DFT results

Crystal & Space group & System & experimental value & Method & Remark & Result \\
\hline
rhombohedral Au3InSc4 & R-3m & ε_biax = +2% in the (10-10) plane, all other strains zero & - & DFT-HSE06 & - & DOS within ~0.2 eV of EF 0.521 states/eV per atom; E_strain 10.99 meV/atom; ⟨σ∥⟩ (tension positive) 4.123 GPa \\
tetragonal GeSi7Ti4 & P4mm & fixed W4GeSi7 cell & - & DFT-PBEsol & - & DOS within ~0.4 eV of EF 0.867 states/eV per atom \\
Sc2Zn2Sn & Cmmm & - & - & DFT-HSE06 & - & elastic-constant Debye temperature TD 342.7 K \\
triclinic F2O3Te2 & P-1 & ε_biax = +2% in the (001) plane, all other strains zero & - & r2SCAN+D3(BJ) & - & avg. NN distance rNN 1.913 Å; minimum distance from O to its nearest neighbors 1.882 Å; largest O–ligand distance in the first coordination shell 2.131 Å \\
tetragonal CdN4Sc2Si & I-42m & pressure: 10 GPa & - & DFT-r2SCAN & - & volume 12.4 Å³/atom \\
tetragonal CdHg2MgTe4 & I-4 & - & - & DFT-r2SCAN & - & volume 35.0 Å³/atom \\
monoclinic Cu2SSe3SiZn & Cm & - & - & r2SCAN+D3(BJ) & - & directionally averaged hole effective mass (harmonic mean) 0.400 m_0 \\
NaRuF6 & R-3 & -1% biaxial strain in the (0001) plane & - & r2SCAN+rVV10 & - & maximum spin magnetic moment on a single atom 2.188 Bohr magnetons \\
Lu2Hf2O5Se2 & I4/mmm & on the lattice of La2Hf2O5Se2 & - & DFT-HSE06 & - & calculated band gap 3.16 eV \\
tetragonal CsF5Sr2 & I4/mmm & - & - & WC & - & formation energy per atom -3.67 eV atom⁻¹ \\
monoclinic IPtSr2 & P2_1/m & - & - & DFT-PBEsol & - & DOS within ~0.4 eV of EF 0.406 states/eV per atom; modulus of rigidity (Hill average) 17.31 GPa; modulus of elasticity (Hill average) 44.31 GPa; Poisson's ratio (Voigt–Reuss–Hill average) 0.280; longitudinal sound speed in the polycrystalline material 2.940 km s⁻¹; isotropic aggregate VS 1.625 km s⁻¹ \\
h-MgO & P6_3/mmc & - & MgO (Fm-3m): thermal conductivity 60 W/(m K) (295 K); MgO (NaCl structure, Fm-3m): thermal conductivity 37 W/(m K); MgO (cubic, Fm-3m): thermal conductivity 36 W/(m K) & DFT-r2SCAN & - & lowest q = 0 optical phonon frequency ν_opt (minus sign if imaginary) 287.8 cm⁻¹; average κL at 300 K 83.84 W/(m K); κL perpendicular to c at 300 K 59.83 W/(m K); phonon thermal conductivity along the c-axis at 300 K 131.9 W/(m K); average lattice thermal conductivity of the isotopically pure crystal at 300 K 91.13 W/(m K) \\
cubic GaOSc3 & Pm-3m & - & - & DFT-r2SCAN & - & Poisson's ratio (Voigt–Reuss–Hill average) 0.236; longitudinal sound speed in the polycrystalline material 6.842 km s⁻¹; isotropic aggregate VS 4.020 km s⁻¹; elastic-constant Debye temperature TD 521.8 K \\
ZrNb2W3 & P4/mmm & - & - & DFT-HSE06 & - & volume 17.3 Å³/atom \\
BaSr3SbBr5 & Imm2 & - & - & BEEF-vdW & - & calculated band gap 1.53 eV \\
cubic MoNb2W & Fm-3m & - & - & SevenNet-0 (machine-learned potential) & - & volume 17.0 Å³/atom \\
L12 CrNi3 & - & ε_[001] = +2%, uniaxial & - & MS-PBEl & - & DOS within ~0.2 eV of EF 0.938 states/eV per atom; average Fermi velocity 2.166 10⁵ m/s; spin polarisation near the Fermi level 74.58 %; maximum spin magnetic moment on a single atom 2.623 Bohr magnetons; E_strain 1.931 meV/atom; uniaxial tensile stress (negative in compression) 3.678 GPa \\
tetragonal Hg3SeTe2 & I-4m2 & ε_[100] = -0.75%, uniaxial & - & PET-OMAD-S (machine-learned potential) & - & E_strain 0.199 meV/atom; uniaxial tensile stress (negative in compression) -0.273 GPa \\
Ti3GeO8 & C222 & - & - & PET-MAD-S 1.6 (machine-learned potential) & - & mixing energy relative to TiO2 and GeO2 in the I41/amd structure 14.09 meV/atom \\
monoclinic AlInO3 & P2_1/m & - & - & r2SCANh & - & calculated Eg (direct) 3.993 eV \\
TaRhPt2 & P4/mmm & - & - & DFT-r2SCAN & - & formation energy per atom -0.72 eV atom⁻¹ \\
orthorhombic MgPd5 & Cmmm & +2.4% equibiaxial strain in (001) & - & DFT-PBEsol & without LO-TO splitting & highest phonon wavenumber at q = 0 (without LO–TO splitting) 269 cm⁻¹ \\
Sc2YAlO6 & R-3 & - & - & DFT-PBEsol & - & calculated band gap 4.38 eV \\
tetragonal BGa3P4 & P-4m2 & - & - & GFN1-xTB (tight binding) & - & modulus of rigidity (Hill average) 44.42 GPa; modulus of elasticity (Hill average) 113.3 GPa; C11 147.8 GPa; C12 38.77 GPa; C13 61.78 GPa; C33 139.6 GPa \\
cubic CrIr3 & Pm-3m & - & - & DFT-HSE06 & doubtful & volume 13.9 Å³/atom \\
rhombohedral AlF6Ni & R-3 & fixed CrNiF6 cell & - & DFT-r2SCAN & - & lowest q = 0 optical phonon frequency ν_opt (minus sign if imaginary) 130.8 cm⁻¹ \\
trigonal FK2O2Rh & P-3m1 & - & - & PET-OMat-S (machine-learned potential) & without LO-TO splitting & highest phonon wavenumber at q = 0 (without LO–TO splitting) 487 cm⁻¹ \\
Sn3SiGe4 & Amm2 & - & - & DFT-HSE06 & - & volume 26.9 Å³/atom \\
antiperovskite AlCLa3 & - & - & - & HSEsol & - & DOS within ~0.4 eV of EF 0.525 states/eV per atom \\
trigonal Al2O6SnZn & P-3m1 & - & - & MACE-MPA-0+D3(BJ) (machine-learned potential) & without LO-TO splitting & highest phonon wavenumber at q = 0 (without LO–TO splitting) 806 cm⁻¹ \\
monoclinic P2SSe2 & C2/m & - & - & MS1 & doubtful: it includes the strain energy of another functional's geometry & formation energy per atom 0.11 eV atom⁻¹ \\
monoclinic C6Co3Lu2Sc & C2 & - & - & N12 & - & DOS within ~0.4 eV of EF 0.401 states/eV per atom; mixing energy relative to ScCoC2 and LuCoC2 in the Amm2 structure 8.517 meV/atom \\